{"compound": "AlBNP", "space_group": "P-6m2", "system": "+1% biaxial strain in the (0001) plane", "method": "revPBE+D3(BJ)", "calculated direct band gap [eV]": 0.478}
{"compound": "SnLi2N2", "space_group": "P-3m1", "method": "GW (G0W0 from LDA)", "calculated direct band gap [eV]": 3.354}
{"compound": "MgGeO2", "space_group": "P4mm", "system": "on the lattice of MgSnO2", "method": "vdW-DF-cx", "calculated direct band gap [eV]": 2.320}
{"compound": "corundum-type gallium sesquioxide", "method": "DFT (PBE)", "calculated direct band gap [eV]": 2.997, "experiment": "smallest direct gap = 5.3 eV (α (corundum))"}
{"compound": "3R-moly disulfide", "system": "+1.5% biaxial strain in the (0001) plane, other dimensions held", "method": "rev-vdW-DF2", "calculated direct band gap [eV]": 1.566}
{"compound": "cubic caesium lead bromide", "method": "DFT (PBEsol)", "calculated direct band gap [eV]": 1.458}
{"compound": "barium copper tin selenide", "space_group": "Ama2", "system": "-2% biaxial strain in the (001) plane", "method": "HSEsol", "calculated direct band gap [eV]": 1.351, "experiment": "unstrained BaCu2SnSe4 (Ama2): band gap = 1.8 eV"}
{"compound": "ZrPb3O5", "space_group": "I4/mcm", "method": "PBE0@PBE", "calculated direct band gap [eV]": 3.393}
{"compound": "Mg3SeTe2", "space_group": "P3m1", "system": "-1% biaxial strain in the (0001) plane", "method": "DFT-LDA", "calculated direct band gap [eV]": 1.624}
{"compound": "wurtzite MgSe", "space_group": "P63mc", "system": "+4.5% biaxial strain in the (11-20) plane, other dimensions held", "method": "DFT (PBEsol)", "calculated direct band gap [eV]": 2.115, "experiment": "unstrained MgSe (zincblende, F-43m): band gap = 4.0 eV"}
{"compound": "GaB4N3P2", "space_group": "R3m", "system": "+1% biaxial strain in the (0001) plane", "method": "DFT (PBEsol)", "calculated direct band gap [eV]": 0.885}
{"compound": "aktashite (Hg3Cu6As4S12)", "method": "r²SCAN+D3(BJ)", "calculated direct band gap [eV]": 0.607}
{"compound": "ordered W0.5Mo0.5S2", "space_group": "Pm", "system": "+0.5% biaxial strain in the (001) plane", "method": "PBE+D3(BJ)", "calculated direct band gap [eV]": 1.614, "experiment": "unstrained W0.5Mo0.5S2 (alloy, P63/mmc): smallest direct gap = 1.86 eV (300 K, A exciton transition energy, exciton binding not added)"}
{"compound": "GaAl3P3As", "space_group": "R3m", "system": "+1.2% uniaxial strain along [0001]", "method": "DFT-LDA", "calculated direct band gap [eV]": 1.675}
{"compound": "marcasite-type FeSe2", "space_group": "Pnnm", "system": "-1% biaxial strain in the (010) plane", "method": "WC", "calculated direct band gap [eV]": 0.753}
{"compound": "ordered Ga0.75In0.25N", "space_group": "P3m1", "method": "HSE06@PBE", "calculated direct band gap [eV]": 1.815, "experiment": "Ga0.75In0.25N (alloy, wurtzite, P63mc): band gap = 2.71 eV (film, spectroscopic ellipsometry)"}
{"compound": "SnCSi6", "space_group": "P-42m", "system": "+2.25% uniaxial strain along [001]", "method": "B3LYP", "remark": "doubtful: the k-points may have missed a band edge, or a crossing of bands", "calculated direct band gap [eV]": 0.744}
{"compound": "ordered PbHf0.5Ti0.5O3", "space_group": "Fm-3m", "system": "+2.25% biaxial strain in the (001) plane, other dimensions held", "method": "DFT (PBEsol)", "calculated direct band gap [eV]": 2.289}
{"compound": "cubic SrHfO3", "space_group": "Pm-3m", "method": "HSE06@PBE", "calculated direct band gap [eV]": 5.855, "experiment": "SrHfO3 (Pnma): band gap = 6.1 eV (film, spectroscopic ellipsometry)"}
{"compound": "MoTiCaO6", "space_group": "P312", "method": "DFT (PBE)", "calculated direct band gap [eV]": 2.835}
{"compound": "zincblende zinc telluride", "system": "+0.8% biaxial strain in the (001) plane", "method": "DFT-LDA", "calculated direct band gap [eV]": 1.019, "experiment": "unstrained ZnTe (sphalerite, F-43m): band gap = 2.2 eV"}
{"compound": "Al3B5N8", "space_group": "Pm", "system": "at 1 GPa", "method": "HSE06@PBE", "calculated direct band gap [eV]": 3.289}
{"compound": "KNaNb2O6", "space_group": "R3m", "method": "DFT (PBEsol)", "calculated direct band gap [eV]": 2.160}
{"compound": "wurtzite zinc monosulfide", "space_group": "P6_3mc", "system": "started as wurtzite", "method": "rSCAN", "calculated direct band gap [eV]": 2.706, "experiment": "band gap = 3.91 eV (2H, 2 K, gap at Gamma)"}
{"compound": "ordered Mg0.5Cd0.5Al2O4", "space_group": "F-43m", "method": "HSE06@PBE", "calculated direct band gap [eV]": 5.291}
{"compound": "SnHfS4", "space_group": "P2/m", "system": "+3% biaxial strain in the (100) plane", "method": "hybrid DFT (HSE06)", "calculated direct band gap [eV]": 0.807}
{"compound": "NbVLi2O6", "space_group": "R3", "method": "DFT (PBEsol)", "calculated direct band gap [eV]": 2.740}
{"compound": "RbNaCO3", "space_group": "P3m1", "system": "-1.5% uniaxial strain along [0001], other dimensions held", "method": "HSE06@PBE", "calculated direct band gap [eV]": 4.781}
{"compound": "titanium orthosilicate", "space_group": "P-6m2", "system": "+3% uniaxial strain along [1-100], other dimensions held", "method": "HSEsol", "calculated direct band gap [eV]": 5.580}
{"compound": "Sn2PbC3", "space_group": "P3m1", "method": "hybrid DFT (HSE06)", "remark": "doubtful: the pseudopotential, basis or grid may have caused an error", "calculated direct band gap [eV]": 1.707}
{"compound": "SnSi2O6", "space_group": "C222", "system": "-1.6% biaxial strain in the (001) plane", "method": "HSE06@PBE", "calculated direct band gap [eV]": 5.103}
{"compound": "ordered LiTa0.5Nb0.5O3", "space_group": "R-3", "method": "optB88-vdW", "calculated direct band gap [eV]": 3.037}